Computed values

Within DFT-PBEsol, hexagonal Al1 Ga1 In2 Se6 (P-6m2) (remark: without LO-TO splitting) is found to have a highest zone-center phonon frequency of 353 cm-1. cubic Ba1 Ca1 O6 Ti2 (Fm-3m) (+1% biaxial strain in the (110) plane) was studied in rigid-ion Morse (force field) (remark: without LO-TO splitting), where its highest zone-center phonon frequency equals 829 cm-1. orthorhombic ordered Sr0.5Ca0.5F2 (Imma) was studied in DFT-PBEsol, where its calculated band gap equals 6.81 eV. tetragonal Ca1 Cu1 F4 (I4/mcm) (on the lattice of CaFeF4) was studied in DFT-PBEsol, where its largest spin moment on one atom equals 0.714 μB. Within DFT-PBEsol, a 2D form of Mo1 O3 (+0.75% biaxial strain in its plane) is found to have a mean electron effective mass of 0.63 m_e. Within DFT-PBE, Sc4InN5 (I4/m) (-2.4% biaxial strain in the (100) plane, other dimensions held) is found to have a mean in-plane stress, positive in tension of -12.75 GPa. Within DFT (LDA), rock-salt CdTe is found to have a volume of 26.3 Å³/atom. In the lab, CdTe (F-43m) shows a volume of 34.01 Å³/atom (diffraction). tetragonal Ga1 Ta1 (P4/mmm) was studied in DFT-PBE, where its lowest optical phonon at the zone centre (negative if imaginary) equals 107.8 cm⁻¹. Within DFT (LDA), fluorite-type Al2Cu (started as I4/mmm) is found to have a density of states within about 0.2 eV of the Fermi level of 0.277 states/eV per atom, a mean Fermi velocity of 11.53 10⁵ m/s and an energy relative to the Fm-3m structure of -0.93 meV/atom. Within WC, orthorhombic As1 I1 Pb2 (Amm2) (remark: doubtful: it includes the strain energy of another functional's geometry) is found to have a formation energy of -0.13 eV/atom. Within DFT (LDA), Ga3AlPSb3 (P3m1) (on the lattice of Ga3AlAsSb3) is found to have a density of states within about 0.2 eV of the Fermi level of 0.065 states/eV per atom. Within DFT-HSE06, HfTiO4 (P-4m2) is found to have a calculated smallest direct gap of 3.984 eV. B2 YZn (Pm-3m) (at 6 GPa) was studied in PBE+SOC, where its density of states within about 0.2 eV of the Fermi level equals 1.135 states/eV per atom and its mean Fermi velocity equals 2.848 10⁵ m/s. rock-salt ScN (Fm-3m) (+2% biaxial strain in the (001) plane) was studied in SevenNet-l3i5 (machine-learned potential) (remark: without LO-TO splitting), where its highest zone-center phonon frequency equals 329 cm-1. In the lab, ScN (Fm-3m) shows a highest zone-centre phonon of 340.7 cm⁻¹ (film, spectroscopic ellipsometry). Within DFT-PBEsol, CsGaOSe (Pmm2) is found to have a lattice constant a of 3.405 Å, a lattice constant b of 4.039 Å, a lattice constant c of 7.262 Å, a density of 4.948 g/cm³, a mean distance to the nearest neighbour of 2.287 Å and a shortest distance from O to its first shell of neighbours of 1.955 Å. A 2D form of Mg1 Mn1 S1 Se1 was studied in DFT-HSE06 (remark: not the ground state; doubtful), where its ionization energy equals 6.54 eV.